Simulation summary

In experiments on K2NiAs2 (Cmcm), the volume is 26.32 Å³/atom (diffraction). the potassium nickel arsenide K2NiAs2 in Cmcm was studied in MACE-MPA-0 (machine-learned potential), where its mean atomic volume equals 27.7 A^3/atom.
In the lab, unstrained SiC (phase not stated) shows an electron mass of 0.6 m_e. 21R-carborundum (biaxially strained by +2% in the (0001) plane, cell otherwise fixed) was studied in GFN1-xTB (tight binding), where its electron band mass equals 0.60 m_0.
AlB2-type ScB2 in P6/mmm (+2% uniaxial strain along [11-20]) was studied in RPBE, where its density of electronic states g(E) within roughly 0.2 eV on either side of the Fermi level equals 0.307 states/eV per atom, its average vF equals 5.897 10⁵ m/s, its strain-induced change in total energy equals 5.951 meV/atom and its applied uniaxial stress (σ > 0 for tension) equals 9.142 GPa.
Within AM05, the molybdenum tin nitride MoSnN2 in R-3m (pressurized to 7.5 GPa) is found to have a mean atomic volume of 11.9 A^3/atom.
When WSSe (P3m1) is measured, the optical gap is 1.89 eV (film, 1 layer, 4 K, reflectance contrast and photoluminescence). Within DFT (LDA), WSSe in P-6m2 (+2% biaxial strain in the (0001) plane, other dimensions held) is found to have a calculated electronic band gap of 0.46 eV.
Experiment gives unstrained CoNi (alloy, Fm-3m) a saturation moment per atom of 1.235 μB (magnetic induction). Within DFT (LDA), CoNi intermetallic in P4/mmm ((001) biaxial strain, ε = +1.5%) is found to have a magnetic moment per atom of 1.09 μ_B/atom.
Within revTPSS, the gold phosphide Au2P in Fd-3m is found to have a heat of formation of 0.64 eV/atom.
FeNiP2Br2 in Pm (pressurized to 9 GPa) was studied in DFT (PBEsol), where its density of electronic states g(E) within roughly 0.2 eV on either side of the Fermi level equals 0.538 states/eV per atom.
NbWMo3 in Fmm2 was studied in DFT (PBEsol), where its cell length a equals 3.158 Å, its lattice parameter b equals 4.472 Å, its length of lattice vector c equals 22.35 Å, its theoretical density equals 11.88 g/cm^3, its average nearest-neighbour interatomic distance equals 2.711 Å and its smallest first-neighbour distance of molybdenum equals 2.700 Å.
Within PET-MAD-S 1.6 (machine-learned potential), TaP in P-6m2 is found to have a polycrystalline shear modulus in the Voigt-Reuss-Hill approximation of 112.0 GPa, a VRH Young's modulus of 273.4 GPa, a C11 of 247.3 GPa, a C12 of 77.79 GPa, a C13 of 126.4 GPa and a C33 of 366.9 GPa.
Within PBE+D3(BJ), LaVAs2Cl2 in Pm (remark: doubtful) is found to have a harmonic mean of the directional hole effective masses of 1.114 m_0.
Pb2Zn5S6Se in R3m was studied in DFT (LDA), where its heat of formation equals -0.69 eV/atom.
Within DFT (PBE), the zinc cadmium tin oxide ZnCdSn2O6 in R3 is found to have a theoretical density of 6.665 g/cm^3, an average nearest-neighbour interatomic distance of 2.088 Å, a cell length a of 5.478 Å, a length of lattice vector c of 14.70 Å and a Zn-site bond length averaged over the 6 nearest neighbours of 2.222 Å.
Within MACE-MPA-0+D3(BJ) (machine-learned potential), Zn2SnGeO6 in R3 (remark: without LO-TO splitting) is found to have a highest optical phonon frequency at Γ of 685 cm⁻¹.
In the lab, NiO (Fm-3m) shows a volume of 9.11 Å³/atom (diffraction). NiO (nickel monoxide) in Fm-3m was studied in rigid-ion Morse (force field) (remark: not the ground state), where its mean atomic volume equals 9.2 A^3/atom.
Within PET-OMat-S (machine-learned potential), FeNiSn2 intermetallic in P6/mmm (pressurized to 3 GPa) is found to have a mean atomic volume of 17.3 A^3/atom.
Within DFT (PBE), h-TiAl2 (ε = +2.25% along [001], all other strain components zero) is found to have a density of electronic states g(E) within roughly 0.2 eV on either side of the Fermi level of 0.445 states/eV per atom, a strain-induced change in total energy of 4.557 meV/atom and an applied uniaxial stress (σ > 0 for tension) of 3.994 GPa.
the lithium manganese tantalum oxide Li2MnTa3O8 in R3m (uniaxially strained by +3% along [0001]) was studied in DFT (PBE), where its magnetic moment per atom equals 0.31 μ_B/atom.
Within DFT (PBEsol), ZrS2 (zirconium(IV) sulfide) in P2_1/c ((001) biaxial strain, ε = -2.4%) is found to have a harmonic mean of the directional hole effective masses of 0.411 m_0, a strain-induced change in total energy of 10.07 meV/atom and a ⟨σ∥⟩ (tension positive) of -3.319 GPa.
Within DFT (r2SCAN), the scandium bismuth iron oxide ScBiFe2O6 in C2/m is found to have a magnetic moment per atom of 0.56 μ_B/atom.
Experiment gives Mg2Si (Fm-3m) a Poisson's ratio of 0.18 and a Debye temperature of 450 K (300 K). Within DFT (r2SCAN), Mg2Si in Fm-3m is found to have a Poisson's ratio (Hill) of 0.164, a longitudinal wave speed cL in a polycrystal of 7.953 km s⁻¹, a polycrystalline transverse sound velocity of 5.040 km s⁻¹ and a Debye temperature from elastic wave velocities of 597.2 K.
Within DFT (LDA), the palladium nickel silicide PdNi3Si4 in Pm ((001) biaxial strain, ε = +2%) is found to have a cell length a of 5.312 Å, a lattice parameter b of 3.416 Å, a length of lattice vector c of 5.526 Å, a theoretical density of 6.540 g/cm^3, an average nearest-neighbour interatomic distance of 2.291 Å and a smallest first-neighbour distance of silicon of 2.231 Å.
the iron cobalt manganese oxide Fe2Co2MnO8 in C222_1 was studied in PBE+U, where its cell length a equals 5.925 Å, its lattice parameter b equals 11.73 Å and its length of lattice vector c equals 8.270 Å.
Within DFT (LDA), the indium aluminum nitride InAlN2 in P3m1 (biaxially strained by +1.5% in the (0001) plane, cell otherwise fixed) is found to have a frequency of the lowest Γ-point optical mode (negative values denote imaginary frequencies) of 149.0 cm⁻¹.